First-principles data

1. Cs2Mg2W3O12 (space group P213): DFT-r2SCAN magnetic moment 0.00 μB per atom
2. ZnAg<sub>2</sub>SiSe<sub>4</sub> (space group I-4, tetragonal): DFT-r2SCAN shear modulus 16 GPa, Young's modulus 44 GPa
3. Sm2Dy3Ga4 (space group P21/c): DFT-r2SCAN shear modulus 35 GPa, Young's modulus 89 GPa
4. Zr<sub>5</sub>Sb<sub>3</sub>S (space group P6<sub>3</sub>/mcm, hexagonal): DFT-PBEsol volume 20.3 Å³ per atom
5. antiperovskite Mn3ZnN (space group Pm-3m): DFT-r2SCAN shear modulus 77 GPa, Young's modulus 193 GPa
6. skutterudite Ir<sub>2</sub>Sn<sub>3</sub>S<sub>3</sub>, temperature: 300, mass of: S, mass: 79.0: Boltzmann equation in r2SCAN, with S's mass set to 79 share of the lattice thermal conductivity that is tunnelling between modes at 300 K by the Boltzmann equation in r2SCAN, with one element's mass changed 2.69 %, share of the heat-carrying phonons' scattering that is by four-phonon collisions at 300 K by the Boltzmann equation in r2SCAN, with one element's mass changed 2.1 %, free path beyond which half of the heat is carried at 300 K by the Boltzmann equation in r2SCAN, with one element's mass changed 127.1 nm, lattice thermal conductivity along a at 300 K by the Boltzmann equation in r2SCAN, with one element's mass changed 6.66 W/(m K), lattice thermal conductivity along b at 300 K by the Boltzmann equation in r2SCAN, with one element's mass changed 6.66 W/(m K), lattice thermal conductivity along c at 300 K by the Boltzmann equation in r2SCAN, with one element's mass changed 7.51 W/(m K)
7. CaSb<sub>2</sub>Te<sub>4</sub> (space group R-3m, rhombohedral): HSE06+D3 formation energy -0.59 eV per atom
8. HfTl<sub>2</sub>Te<sub>3</sub> (space group P2<sub>1</sub>/m, monoclinic): r2SCAN+rVV10 formation energy -0.67 eV per atom
9. (331)-oriented AlGa<sub>7</sub>As<sub>8</sub> surface (space group F-43m, cubic): r2SCAN+rVV10 (remark: may be polar) surface energy 1.07 J/m²
10. (11-2)-oriented PtNi<sub>7</sub>Ge<sub>8</sub> surface (space group P-1, triclinic), non-spin-polarized: DFT-r2SCAN work function 4.96 eV
11. sodium cuprate(III) (space group C2/m, monoclinic): HSE06 with independent particles electronic permittivity by independent particles on HSE06's bands 4.47
12. (01-12)-oriented Ir<sub>3</sub>VHf<sub>2</sub> surface (space group R-3m, rhombohedral): DFT-r2SCAN work function 4.08 eV
13. fcc lanthanum (space group Fm-3m, cubic): DFT-r2SCAN volume 36.9 Å³ per atom; vs measured: volume 37.30 Å³/atom (diffraction)
14. (0001)-oriented Bi<sub>2</sub>ScLi<sub>3</sub> surface (space group P-3m1, trigonal): DFT-r2SCAN surface energy 0.45 J/m²
15. ZnSc<sub>2</sub>N (space group P6<sub>3</sub>/mmc, hexagonal): DFT-r2SCAN ratio of the second-greatest to the greatest of the three principal plasma energies 1, share of sunlight that a flat surface absorbs 47 %, transmittance of daylight through a film 10 nm thick 51 %, plasmonic quality −ε1/ε2 at 633 nm 0.19, reflectance at 633 nm 44 %, contrast of the reflectance between polarisations at 633 nm 5 points
16. HoSe<sub>2</sub> (space group P4/nmm, tetragonal): r2SCAN+rVV10 shear modulus 43 GPa, Young's modulus 110 GPa